{"compound": "Ga4Al2As5P", "space_group": "P1", "method": "MS2", "average electron effective mass [m₀]": 0.19}
{"compound": "ZrTiO4", "space_group": "Pmma", "system": "(100) surface, 5.8 Å film", "experiment": "bulk ZrTiO4 (alloy, Pbcn): band gap = 3.65 eV (diffuse reflectance at room temperature)", "method": "r²SCAN+rVV10", "calculated lowest direct bandgap [eV]": 3.031}
{"compound": "zinc-blende InP", "system": "(110) surface, 10.4 Å thick", "experiment": "ionisation energy = 5.69 eV (zincblende, (110) face, 300 K, photoemission)", "method": "WC", "E_vac − E_VBM [eV]": 5.18}
{"compound": "MoRu3", "space_group": "P6_3/mmc", "method": "r²SCAN+D3(BJ)-ATM", "density of states within about 0.4 eV of the Fermi energy [states/eV per atom]": 0.939}